DFT results

When boron nitride [#216] is calculated with PBEsol (remark: of the electrons alone, at long wavelengths), the refractive index n is 2.15 and the birefringence Δn is 0.000. Measurements on it find a refractive index of 2.117 (cubic (zincblende), at 589 nm, 300 K). Measurements on BN (hexagonal layered (hBN), P63/mmc) find a size of the birefringence of 0.9 (single crystal, at 250 nm, optically negative, imaging spectroscopic ellipsometry).
We ran vdW-DF2 on Ag2KSbS3 [#2] and found that its average volume per atom is 27.9 Å^3/atom. When it is measured, the volume is 24.70 Å³/atom (293 K, diffraction).
We ran r2SCAN0 on PbF2 [Fm-3m] (remark: of the electrons alone, at long wavelengths) and found that its refractive index n is 1.72 and its birefringence Δn is 0.000. Experiment gives it a refractive index of 1.731 (β, high-frequency electronic limit, n infinity).
We ran BLYP on EuPd2Si2 [I4/mmm] (remark: without LO-TO splitting) and found that its highest-frequency Γ mode without LO–TO splitting is 297 1/cm. Experimentally, it has a highest zone-centre phonon of 339 cm⁻¹ (tetragonal ThCr2Si2-type, single crystal, 300 K, Raman scattering).
We ran PBE+D3 on layered VLiO2 [#166] and found that its lattice parameter a is 2.823 Å and its lattice parameter c is 14.656 Å. In experiments on it, a = 2.83, c = 14.87 Å (298 K).
When ZnHoCsTe3 [#63] is calculated with r2SCANh, the average volume per atom is 36.5 Å^3/atom. Measurements on it find a volume of 35.31 Å³/atom (153 K, diffraction).
When jalpaite (CuAg3S2) is calculated with r²SCAN, the computed smallest direct band-gap energy E_g,dir is 0.46 eV. Experiment gives it a band gap of 1.05 eV (tetragonal, 298 K, direct, approximate value).
We ran vdW-DF3-opt2 on chalcopyrite cadmium silicon diarsenide [#122] and found that its average volume per atom is 24.1 Å^3/atom.
We ran HSE06+D3 on CdTl4I6 [#128] and found that its computed energy gap is 2.52 eV. Experimentally, it has a band gap of 2.8 eV.
When B3 beryllium monosulfide (at the r2SCAN geometry) is calculated with LC-ωPBE, the computed smallest direct band-gap energy E_g,dir is 12.03 eV.
When bismuthinite (bismuth sulphide) is calculated with PBEsol, the average volume per atom is 24.3 Å^3/atom. When it is measured, the volume is 25.35 Å³/atom (diffraction).
We ran r2SCANh on C14 Os2Y [#194] and found that its magnetization M is 0.16 μB per atom.
When CaTe2O5 [#14] is calculated with r2SCAN+rVV10, corrected for spin-orbit coupling, the computed energy gap is 3.74 eV.
When C40 tantalum disilicide [#181] is calculated with OFR2, the average volume per atom is 14.3 Å^3/atom. Measurements on TaSi2 (P6422) find a volume of 14.47 Å³/atom (diffraction).
We ran r2SCAN0 on orthorhombic zinc germanium dinitride [#33] and found that its lattice parameter a is 5.419 Å, its b-axis length is 6.401 Å and its lattice parameter c is 5.152 Å. As measured, it has a = 5.467, b = 6.446, c = 5.191 Å (powder XRD, on the paper's own axes).
When hafnium tin carbide MAX phase is calculated with vdW-DF-cx, the formation enthalpy is -0.85 eV/atom.
When chalcopyrite manganese germanium diarsenide is calculated with r²SCAN, the cohesive energy E_coh is 3.40 eV/atom.
When CuAu-I-type platinum manganese is calculated with r2SCAN+D4 (remark: in its own antiferromagnetic order), the magnetization M is 0.00 μB per atom.
When Rb2ZrF6 [P-3m1] is calculated with BEEF-vdW, the average volume per atom is 19.2 Å^3/atom. In the lab, it shows a volume of 17.60 Å³/atom (diffraction).
When tetragonal sodium tetrathioantimonate [#114] is calculated with r2SCAN+rVV10, the formation enthalpy is -0.94 eV/atom.
We ran r²SCAN on rocksalt ytterbium monoarsenide and found that its formation enthalpy is -1.38 eV/atom. In the lab, it shows a formation enthalpy of -61.8 kcal/mol (NaCl structure).
When rocksalt silver monobromide is calculated with LDA, the longitudinal sound velocity is 3.34 km s⁻¹, the shear wave velocity is 1.31 km s⁻¹ and the Θ_D is 154 K. In experiments on it, the longitudinal speed of sound is 2.9 km/s and the Debye temperature is 140 K (calorimetric, fit at T near theta/2).
We ran r2SCAN, Reuss's bound at 300 K on NaClO3 [P213] and found that its K_0 is 25 GPa. In experiments on it, the bulk modulus is 25.89 GPa (cubic, 298 K, adiabatic, from single-crystal constants, resonance).
We ran PBE on SbTeI [C2/m] and found that its formation enthalpy is -0.23 eV/atom. As measured, it has a formation enthalpy of -55.9 kJ/mol (at 298 K, by electromotive force measurements).
We ran HSE06 on cubic disodium molybdate and found that its computed energy gap is 6.14 eV. In the lab, Na2MoO4 (Fd-3m) shows an optical gap of 4.57 eV (absorption edge from [F(R)hv]^2 plot, UV-Vis diffuse reflectance).
When KPb2Cl5 [P21/c] is calculated with rev-vdW-DF2 (remark: it relaxed far from the starting structure), the isotropic shear modulus is 12.2 GPa, the Young's modulus (isotropic average) is 31.8 GPa, the isotropic transverse contraction ratio is 0.300, the single-crystal elastic constant C11 is 45.0 GPa, the single-crystal elastic constant C12 is 21.3 GPa and the single-crystal elastic constant C13 is 21.8 GPa. In experiments on KPb2Cl5 (P21/c), the shear modulus is 11.1 GPa (monoclinic, G55 component) and the Young's modulus is 24.9 GPa (E2, approximate).
We ran r2SCANh on Bi12GeO20 [#197] and found that its electronic part of the relative permittivity (ε_el) is 5.36.
We ran PBE+U on alpha-MnMoO4 [C2/m] (remark: in its own antiferromagnetic order) and found that its magnetization M is 0.00 μB per atom.
We ran QSGW on monoclinic gallium sesquioxide (at the r2SCAN geometry) and found that its computed smallest direct band-gap energy E_g,dir is 6.37 eV. When it is measured, the smallest direct gap is 4.9 eV (β, ARPES).
We ran revPBE+D3 on PbPd3 [#221] and found that its formation enthalpy is -0.32 eV/atom. Experiment gives it a formation enthalpy of -118.4 kJ/mol (high-temperature direct synthesis calorimetry).
We ran optB86b-vdW on Be3Mn4Si3O12S [P-43n] and found that its formation enthalpy is -2.36 eV/atom.
When covellite copper(II) sulphide (at the r2SCAN geometry) is calculated with HSE06, the computed energy gap is 0.00 eV.